DFT results

BEEF-vdW predicts that NiPdZn$_2$As$_2$ (P$\bar{4}$m2) has a compression modulus of 95 GPa.
HSE06 predicts that SrCa$_2$Te$_3$ (P$\bar{3}$m1) has an electron band mass of 0.34 m_e.
r²SCAN+SOC gives TiAu$_4$Zn$_3$ (P4/mmm) a DOS near E$_F$ (about ±0.2 eV) of 0.447 states/eV per atom.
HSE12s predicts that W$_2$IrRu (I4/mmm) has a theoretical energy gap of 0.0 eV.
PET-MAD-S 1.6 (machine-learned potential) predicts that BaPdTe (P$\bar{6}$m2) has a C44 of 23.65 GPa, a ν$_H$ of 0.299, a polycrystalline P-wave velocity of 3.676 km s⁻¹, a transverse wave speed c$_T$ in a polycrystalline solid of 1.968 km s⁻¹ and a Θ$_D$ (elastic) of 211.7 K.
HSE06 gives Sc$_2$AgC (R$\bar{3}$m) a theoretical energy gap of 0.0 eV.
GW (G0W0@r²SCAN) predicts that LiYPdGe (F$\bar{4}$3m) has a theoretical energy gap of 0.8 eV.
SevenNet-l3i5 (machine-learned potential) predicts that InAl$_4$P$_3$As$_2$ (Imm2) (-3.6% equibiaxial strain in (001)) has a V/N of 22 Å³/atom.
MACE-MPA-0 (machine-learned potential) gives AgPd (I4$_1$/amd) a V/N of 17 Å³/atom.
vdW-DF-cx predicts that InB4N3P2 (Imm2) has a V/N of 10 Å³/atom.
r2SCAN gives KMgAs (P4/nmm) a mass per unit volume of 2.865 g cm⁻³, a ⟨d$_{NN}$⟩ of 2.962 Å, an a-axis lattice constant of 4.546 Å, a lattice parameter c of 7.760 Å and an avg. distance from As to its 4 NNs of 2.709 Å. In experiments on it, a = 4.546, c = 7.716 Å.
TASK gives RbRhS$_2$ (R$\bar{3}$m) a hole effective mass (harmonic mean over directions) of 1.157 m_e.
r2SCAN gives Au3NbSeTe3 (R3m) a lowest zone-center optical phonon frequency (negative if imaginary) of 34.68 cm^-1, an ε$_∞$ (isotropic average) of 9.246 and a n$_∞$ (orientational average) of 3.041.
PBEsol gives MgHg$_2$O$_3$ (Pmm2) a compression modulus of 94 GPa.
PBEsol gives CrAl$_3$ (I4/mmm) (remark: not the ground state; without LO-TO splitting) an ω$_{max}$(Γ) of 395 cm^-1.
PBEsol predicts that AlScN$_2$ (C2/m) (+1.5% equibiaxial strain in (100)) has an ε$_s$ of 53.